When the tin iron tungsten oxide Sn₂FeWO₆ (space group C2/m, no. 12) is calculated with PBE+U, the largest spin moment on one atom is 3.750 μB.

When the cobalt nickel tungsten oxide CoNiW₂O₈ (space group C2/m, no. 12) is calculated with PBE+U, the largest spin moment on one atom is 2.740 μB.

We ran r2SCAN on the chromium aluminum fluoride CrAl₂F₉ (space group P3̄m1, no. 164) and found that its largest spin moment on one atom is 2.840 μB.

We ran PBE+U on Mg₂VP₂O₉ (space group I4cm, no. 108) and found that its largest spin moment on one atom is 1.100 μB.

Measurements on MnPd3 (I4/mmm) find an ordered moment of 4 μB (powder, for Mn, neutron diffraction). When D023 MnPd₃ (space group I4/mmm, no. 139) (antiferromagnetic order between adjacent (001) planes) is calculated with PW91, the largest spin moment on one atom is 3.958 μB.

When LuFe2Ga2Al (space group P6/mmm) is calculated with PBE, the largest spin moment on one atom is 1.640 μB.

When the chromium nickel boride Cr₂Ni₃B₆ (space group Amm2, no. 38) is calculated with PBE, the largest spin moment on one atom is 0.000 μB.

We ran rev-vdW-DF2 on Bi2MnGeTe5 (space group P3m1) and found that its largest spin moment on one atom is 4.150 μB.

When Mg2Ir5NiC2 (space group P4/mbm) is calculated with PBE, the largest spin moment on one atom is 0.000 μB.

We ran PBE on the lanthanum nickel arsenide La₂Ni₁₂As₇ (space group P6̄, no. 174) and found that its largest spin moment on one atom is 0.000 μB.

When the Mn-V-Al-Sn compound MnVAlSn₂ (space group Cmce, no. 64) is calculated with PBE, the largest spin moment on one atom is 2.620 μB.

When the lithium yttrium cobalt oxide LiYCo₆O₈ (space group R3, no. 146) is calculated with PBE+U, the largest spin moment on one atom is 2.620 μB.

We ran r2SCAN on the lithium chromium cobalt oxide LiCr₃Co₂O₈ (space group R3m, no. 160) and found that its largest spin moment on one atom is 2.750 μB.

We ran r2SCAN on the silver cadmium vanadium oxide AgCd₃VO₆ (space group R3̄c, no. 167) and found that its largest spin moment on one atom is 0.000 μB.

We ran PBE on the Co-Pd-Au compound Co₂₁Pd₆Au (space group P4/mmm, no. 123) and found that its largest spin moment on one atom is 1.850 μB.

When gamma-HMnO₂ is calculated with r2SCAN (remark: not the ground state), the largest spin moment on one atom is 3.795 μB.

When the vanadium iron titanium oxide VFeTiO₅ (space group Cm, no. 8) is calculated with PBEsol, the largest spin moment on one atom is 3.237 μB.

When the Sr-Ni-In compound SrNi₂In₃ (space group P6/mmm, no. 191) is calculated with PBE, the largest spin moment on one atom is 0.000 μB.

We ran PBE+U on Na2Ti3CrO9 (space group C2/m) and found that its largest spin moment on one atom is 2.150 μB.

We ran PBE on Na3CoO3 (space group I-43m) (-2.25% uniaxial strain along [001]) and found that its largest spin moment on one atom is 2.669 μB, its energy relative to the unstrained cell is 1.441 meV/atom and its uniaxial stress, positive in tension is -1.235 GPa.

When CdCrF4 (space group I4/mcm) (+4.5% shear strain between [110] and [001]) is calculated with LDA+U, the largest spin moment on one atom is 3.764 μB.

We ran r2SCAN on Ca₂FePO₆ (space group Cmc2₁, no. 36) and found that its largest spin moment on one atom is 4.040 μB.

When MnHfNb2O8 (space group P2) is calculated with r2SCAN, the largest spin moment on one atom is 4.510 μB.

When the gadolinium erbium vanadium oxide GdErV₂O₈ (space group I4̄m2, no. 119) is calculated with PBE, the largest spin moment on one atom is 6.822 μB.